Simulation summary

Calculations on TiSiC₂ (P6₃mc) with PET-OMAD-S (machine-learned potential) (remark: without LO-TO splitting) yield a highest phonon wavenumber at q = 0 (without LO–TO splitting) of 784 cm⁻¹.
With DFT-PBEsol, we obtain for ordered Sc₀.₇₅Al₀.₂₅N (Cmmm) (remark: without LO-TO splitting) a highest phonon wavenumber at q = 0 (without LO–TO splitting) of 693 cm⁻¹.
With DFT-PBEsol, we obtain for TaNbNi₂Al₄ (Cm) (+2.25% biaxial strain parallel to (001)) an average volume per atom of 14.6 Å³ per atom.
Calculations on CoNiCuSn (P2₁/m) with MACE-MPA-0 (machine-learned potential) yield an average volume per atom of 13.3 Å³ per atom.
With rev-vdW-DF2, we obtain for rock-salt GaTe (Fm3̄m) (remark: doubtful) an energy difference ΔE with respect to the P63/mmc phase of 90.85 meV/atom.
Calculations on a 2D slab of Ge₂P₂Te with DFT (LDA) (remark: doubtful) yield a density of states within about 0.2 eV of the Fermi energy of 0.361 states/eV per atom.
With DFT-PBE, we obtain for B8 AlP an average volume per atom of 16.4 Å³ per atom.
Experiment gives Si3N4 (phase not stated) at ambient pressure a static permittivity of 7.6 (commercial sintered ceramic (IRBAS)). Calculations on willemite-II Si₃N₄ (I4̄3d) (at 6 GPa) with DFT-PBEsol yield a total (electronic + ionic) dielectric constant of 9.5.
Calculations on a 2D slab of BiSbTe₃ (+0.5% equibiaxial in-plane strain) with DFT (LDA) yield a strain energy of 0.335 meV/atom and an average in-plane stress (tensile positive) of 0.386 N/m.
Calculations on SiGe5Sb8 (Pm) with PET-MAD-S 1.6 (machine-learned potential) yield a lowest zone-center optical phonon frequency (negative if imaginary) of -38.22 cm⁻¹.
Experimentally, unstrained HgSe (F-43m) has a highest zone-centre phonon of 133 cm⁻¹ (90 K, Raman scattering). Calculations on zinc-blende HgSe (F-43m) (+4.5% biaxial strain in the (001) plane, other dimensions held) with DFT-PBEsol (remark: without LO-TO splitting) yield a highest phonon wavenumber at q = 0 (without LO–TO splitting) of 100 cm⁻¹.
With DFT-PBEsol, we obtain for M′-type NdTaO₄ ((010) in-plane biaxial strain of +2%, no out-of-plane cell relaxation) an avg. NN distance r_NN of 2.015 Å, a shortest bond length from Ta to its first coordination sphere of 1.892 Å and a distance from tantalum to the furthest atom in its first coordination sphere of 2.190 Å.
In experiments on Al (Fm-3m), the bulk modulus is 75 GPa (adiabatic). Calculations on Al with RPBE yield a bulk modulus K of 76 GPa.
Calculations on MgCdZn₂O₄ (P4̄2m) with DFT-PBE yield a calculated minimum direct energy gap of 0.821 eV.
Calculations on ordered Ta₀.₅Nb₀.₅O₂ (Cmmm) (at 5 GPa) with DFT (r2SCAN) yield an average volume per atom of 11.6 Å³ per atom.
In experiments on Co3Pt (Pm-3m) at ambient pressure, a = 3.664 Å. With DFT-PBEsol, we obtain for L12 Co₃Pt (at 5 GPa) a unit-cell edge length a of 3.581 Å, a mass density of 13.45 g/cm^3, an avg. NN distance r_NN of 2.532 Å, a shortest bond length from Pt to its first coordination sphere of 2.532 Å, a distance from platinum to the furthest atom in its first coordination sphere of 2.532 Å and a (V − V_0)/V_0 of -1.954 %.
Calculations on a 2D slab of HfTiS₂Se₂ (+0.8% equibiaxial in-plane strain) with optB86b-vdW yield an electron affinity of 5.59 eV.
Calculations on WSTe (R3m) (at 1 GPa) with PBE0 yield a calculated minimum direct energy gap of 2.653 eV.
With DFT-PBE, we obtain for Ti4Al2CN (P-3m1) (at 10 GPa) a density of states at the Fermi energy of 0.461 states/eV per atom.
With DFT (LDA), we obtain for LiAsF6 (R-3) (-3% uniaxial strain along [11-20]) a strain energy of 1.778 meV/atom and an axial stress under uniaxial loading (tensile positive) of -1.890 GPa.
Calculations on C54 TiSi₂ (Fddd) with PW91 (remark: doubtful: the average over energy may be far from the value at the Fermi level itself, and can even change the other way) yield a density of states within about 0.2 eV of the Fermi energy of 0.372 states/eV per atom.
As measured, In0.5Ga0.5N (alloy, wurtzite, P63mc) has a band gap of 1.75 eV (film, 295 K, optical absorption). With DFT-PBE, we obtain for ordered In₀.₅Ga₀.₅N (Cm) (-1% uniaxial strain parallel to [010]) a calculated minimum direct energy gap of 0.327 eV.
With DFT-PBE, we obtain for PNbO₄ (Cmmm) a calculated band-gap energy of 0.00 eV.
With DFT-PBEsol, we obtain for Cu₂InAlO₄ (C2/m) (+4.5% shear, axes [001] and [010]) a strain energy of 5.549 meV/atom and a shear stress of 3.341 GPa.
Calculations on Co₃RuSi₄ (R3) with DFT (LDA) yield a density of states within about 0.2 eV of the Fermi energy of 0.699 states/eV per atom, a spin polarization near the Fermi level of -15.77 % and a maximum local spin moment of 0.133 Bohr magnetons.
Calculations on PbCdS₂ (P3m1) (at 1 GPa) with DFT-PBE yield an average volume per atom of 30.0 Å³ per atom.
With GFN1-xTB (tight binding), we obtain for ordered Sn₀.₁₂₅Si₀.₃₇₅Ge₀.₅ (P4̄m2) (remark: doubtful: the gap is so narrow that the bands may be inverted) a hole effective mass (harmonic mean over directions) of 0.128 m₀.
Calculations on a sheet of SnO (+2% uniaxial strain in its plane, at right angles to a shortest lattice vector) with HSE06@PBE yield a calculated band-gap energy of 3.29 eV.
Calculations on NbV3O8 (Cmmm) with DFT (r2SCAN) (remark: doubtful: it includes the strain energy of another functional's geometry) yield an E_form of -2.69 eV per atom.
Calculations on MgAgZn2 (Fm-3m) with PW91 yield a density of states within about 0.2 eV of the Fermi energy of 0.242 states/eV per atom and a mean carrier speed at the Fermi energy of 12.68 10⁵ m/s.
With DFT-PBE, we obtain for CSi7 (R3m) an average volume per atom of 17.9 Å³ per atom.
Calculations on GeSi13 (Cm) with DFT-PBE yield a hole effective mass (harmonic mean over directions) of 0.216 m₀.